| Formula | Symmetry | Theory | Result | measured |
|---|---|---|---|---|
| Cs1 F6 H1 Ir1 | P1, triclinic | HSE06 | theoretical minimum direct band gap 2.25 eV | - |
| Ca3 Pd4 Zr1 | P4/mmm, tetragonal | r²SCAN | density of states at the Fermi energy 0.44 per eV per atom | - |
| Ag1 O4 Se1 Tl1 | I$\bar{4}$, tetragonal | r²SCAN | energy offset between the first and second valence bands 0.31 eV | - |
| Cs1 Cu1 S2 Te1 Zr1 | Cmcm, orthorhombic | r2SCAN+rVV10 | Cu 3d partial density of states at the Fermi level per eV per Cu atom 0.011; Zr 4d partial density of states at the Fermi level per eV per Zr atom 0.16; Te 5s partial density of states at the Fermi level per eV per Te atom 0.001; Te 5p partial density of states at the Fermi level per eV per Te atom 0.030; S 3p partial density of states at the Fermi level per eV per S atom 0.011 | - |
| C₄H₆CdClN₃O₃S | P1̄, no. 2 | r2SCAN+rVV10 | absolute value of eQV_zz/h at the chlorine nucleus 12.4 MHz; max. NQR freq. (Cl) 6.42 MHz | - |
| Ni1 Rh3 | Pmmm, orthorhombic | r²SCAN | main component V$_{zz}$ of the EFG tensor at Ni -1.48 ×10²¹ V/m²; nickel electric field gradient (EFG) asymmetry parameter 0.58; absolute value of eQV_zz/h at the nickel nucleus 5.80 MHz; max. NQR freq. (Ni) 3.05 MHz | - |
| As2 Ba6 P1 S1 | P2$_1$/c, monoclinic | r2SCAN+rVV10 | P 3p orbital occupancy per atom 5.0; barycentre of the filled part of the P 3p band referenced to the Fermi energy -1.96 eV; S 3p orbital occupancy per atom 5.5; barycentre of the filled part of the S 3p band referenced to the Fermi energy -3.80 eV | - |
| CrB-type tungsten monoboride | - | r²SCAN | theoretical E$_g$ (with SOC) 0.00 eV | band gap 0 eV (a metal, no gap) |
| K2 Mo2 Ni1 O8 | Cmce, orthorhombic | r2SCAN+U | single-crystal elastic constant C44 15.3 GPa; single-crystal elastic constant C55 28.2 GPa; single-crystal elastic constant C66 11.0 GPa | - |
| Nb2 Ta1 Ti8 | C2/m, monoclinic | r²SCAN | nearest-neighbour bond length d(Ti–Nb) 2.70 Å; d$_{NN}$(Ti–Ti) 2.77 Å; nearest-neighbour bond length d(Ti–Ta) 2.79 Å | - |
| CuAg12Au5 | C2/m | r²SCAN | worst-axis ρ$_{0λ}$ 12.3 ×10⁻¹⁶ Ω m² | - |
| MgRhGe | Pnma | r²SCAN | spectral width of the hyperbolic regime 0.00 eV; average imaginary part of the interband relative permittivity (800–2500 nm) 26 | - |